ordered Cs₀.₅K₀.₅TiO₆I (#5) by HSE06 -> calculated lowest direct bandgap 3.816 eV
Ga3AlAs4 (P3m1) by HSE06 -> calculated lowest direct bandgap 1.478 eV [experiment: Ga0.75Al0.25As (alloy, F-43m): band gap 1.81 eV (film, 300 K, direct, reflectivity)]
ScTaS₄ (#10), +2.4% biaxial strain in the (100) plane, other dimensions held by rVV10 (remark: doubtful: the gap is so narrow that the bands may be crossed or inverted) -> calculated lowest direct bandgap 0.207 eV
ZrSn4S7Se3 (P3m1) by evGW0@PBEsol -> calculated lowest direct bandgap 2.011 eV
ordered AlGaS₂.₅Se₀.₅ (#5), +0.75% biaxial strain in the (001) plane by Hartree-Fock -> calculated lowest direct bandgap 8.571 eV
elpasolite cesium sodium scandium chloride by PBEsol -> calculated lowest direct bandgap 3.974 eV
CsClF (#139) by HSEsol -> calculated lowest direct bandgap 4.865 eV
BaSb (#189) by HSE06 -> calculated lowest direct bandgap 1.158 eV
Pb2SnZr3O9 (P4/mmm), on the lattice of Pb2SnTi3O9 by PBE0 -> calculated lowest direct bandgap 3.659 eV
Ba3SrNi4O8 (Imm2) by AM05 (remark: doubtful: the gap is so narrow that the bands may be crossed or inverted) -> calculated lowest direct bandgap 0.176 eV
GaBN₂ (#187) by DSH -> calculated lowest direct bandgap 3.947 eV
BeCdZn₂TeSe₃ (#6) by GLLB-SC -> calculated lowest direct bandgap 1.003 eV
carbon dioxide (CO₂) (#60), at 1.5 GPa by HSE06+D3 -> calculated lowest direct bandgap 8.441 eV
PbCd₂ZnSe₄ (#6) by HSE06 -> calculated lowest direct bandgap 2.033 eV
GaAl4B3P8 (Cm) by r²SCAN+D4 -> calculated lowest direct bandgap 1.213 eV
tetragonal SrHfO3 (I4/mcm), +1.5% uniaxial strain along [110], other dimensions held by LDA -> calculated lowest direct bandgap 3.938 eV [experiment: SrHfO3 (Pnma): band gap 6.1 eV (film, spectroscopic ellipsometry)]
C7H9NO2S (P1), at 2 GPa by TASK -> calculated lowest direct bandgap 4.762 eV
barium nickel trioxide (BaNiO₃) (#186) by HISS (remark: doubtful) -> calculated lowest direct bandgap 4.055 eV
CsIBr₆ (#2), started as P-1 by DD-r²SCANH -> calculated lowest direct bandgap 3.552 eV
CsUO₃Br (#11) by DD-r²SCANH -> calculated lowest direct bandgap 4.995 eV
C₁₀H₆Ga₂F₄N₄ (#12) by HSE06+D3 -> calculated lowest direct bandgap 4.970 eV
AgCdHgBSe₄ (#82), +3% uniaxial strain along [100] by evGW0@r²SCAN -> calculated lowest direct bandgap 0.605 eV
BiSbS₃ (#12), on the lattice of BiSbSe3 by GW (G0W0@HSE06) -> calculated lowest direct bandgap 1.795 eV
Pb₄Ga₄GeS₁₂ (#114), +2.4% biaxial strain in the (001) plane by HSE06 -> calculated lowest direct bandgap 3.378 eV, energy difference ΔE with respect to the unstrained lattice 4.833 meV per atom, mean in-plane stress (negative in compression) 1.235 GPa [experiment: unstrained Pb4Ga4GeS12 (tetragonal, P-421c): band gap 2.35 eV (approximate)]